{"formula": "Hf2RhAu3", "sg": "P4mm", "case": "-1% uniaxial strain along [110]", "xc": "TM", "mean atomic volume [Å³ per atom]": 17.3}
{"formula": "In2Ga2PSbAs2", "sg": "Pm", "xc": "DFT (r2SCAN)", "mean atomic volume [Å³ per atom]": 26.3}
{"formula": "Rh7Sn", "sg": "Fm-3m", "xc": "DFT (r2SCAN)", "mean atomic volume [Å³ per atom]": 14.4}
{"formula": "NbAuIn2", "sg": "P4/mmm", "xc": "hybrid DFT (HSE06)", "mean atomic volume [Å³ per atom]": 19.2}
{"formula": "Zr4Ta4Al3Ga", "sg": "Amm2", "xc": "DFT-PBEsol", "mean atomic volume [Å³ per atom]": 18.9}
{"formula": "Zn3S2Te", "sg": "I-4m2", "case": "-1% uniaxial deformation along [001]", "xc": "DFT-PBEsol", "mean atomic volume [Å³ per atom]": 21.9}
{"formula": "Pb2SnSSe2", "sg": "Fmm2", "xc": "rev-vdW-DF2", "mean atomic volume [Å³ per atom]": 27.6}
{"formula": "Heusler TiCu2Al", "case": "biaxially strained by +0.8% in the (001) plane", "expt.": "unstrained TiCu2Al (Fm-3m): volume = 13.66 Å³/atom (diffraction)", "xc": "DFT (LDA)", "mean atomic volume [Å³ per atom]": 12.9}
{"formula": "Y2BiTe", "sg": "R-3m", "xc": "rVV10+U", "mean atomic volume [Å³ per atom]": 31.3}
{"formula": "InAl3N3P", "sg": "Amm2", "xc": "HISS", "mean atomic volume [Å³ per atom]": 13.6}
{"formula": "Na3BiS4", "sg": "I-42m", "xc": "PET-OMAD-S (machine-learned potential)", "mean atomic volume [Å³ per atom]": 29.5}
{"formula": "Y3LuGa2B2", "sg": "Cm", "xc": "MACE-MPA-0 (machine-learned potential)", "mean atomic volume [Å³ per atom]": 20.1}
{"formula": "MgHfPtZn", "sg": "F-43m", "xc": "WC", "mean atomic volume [Å³ per atom]": 16.6}
{"formula": "HfCrAg", "sg": "P4/nmm", "xc": "MACE-MPA-0 (machine-learned potential)", "mean atomic volume [Å³ per atom]": 17.1}
{"formula": "YFe2GeSi", "sg": "I4mm", "xc": "DFT-PBEsol", "mean atomic volume [Å³ per atom]": 15.0}
{"formula": "magnesium zirconate (MgZrO3)", "sg": "R-3c", "xc": "MACE-MPA-0 (machine-learned potential)", "mean atomic volume [Å³ per atom]": 12.5}
{"formula": "K2NiF4-type dicalcium silicate", "sg": "I4/mmm", "expt.": "Ca2SiO4 (P21/c): volume = 12.32 Å³/atom (diffraction)", "xc": "MACE-MPA-0 (machine-learned potential)", "mean atomic volume [Å³ per atom]": 10.9}
{"formula": "HgSc2Se2Te2", "sg": "C2", "xc": "r2SCAN+rVV10", "mean atomic volume [Å³ per atom]": 32.5}
{"formula": "Ga6PAs5", "sg": "P-4m2", "xc": "GFN1-xTB (tight binding)", "mean atomic volume [Å³ per atom]": 23.8}
{"formula": "MgZn4S3Te2", "sg": "Imm2", "xc": "PET-OMat-S+D3(BJ) (machine-learned potential)", "mean atomic volume [Å³ per atom]": 23.4}
{"formula": "Mn2AlGe", "sg": "I4mm", "case": "+1% uniaxial deformation along [110]", "xc": "SevenNet-l3i5 (machine-learned potential)", "mean atomic volume [Å³ per atom]": 14.2}
{"formula": "Cu3Ir4Sn2", "sg": "P-3m1", "xc": "DFT-PBEsol", "mean atomic volume [Å³ per atom]": 14.5}
{"formula": "Au2AgCd", "sg": "P4/mmm", "xc": "TM", "mean atomic volume [Å³ per atom]": 17.6}
{"formula": "chalcopyrite magnesium silicon nitride", "xc": "MACE-MPA-0 (machine-learned potential)", "mean atomic volume [Å³ per atom]": 10.8}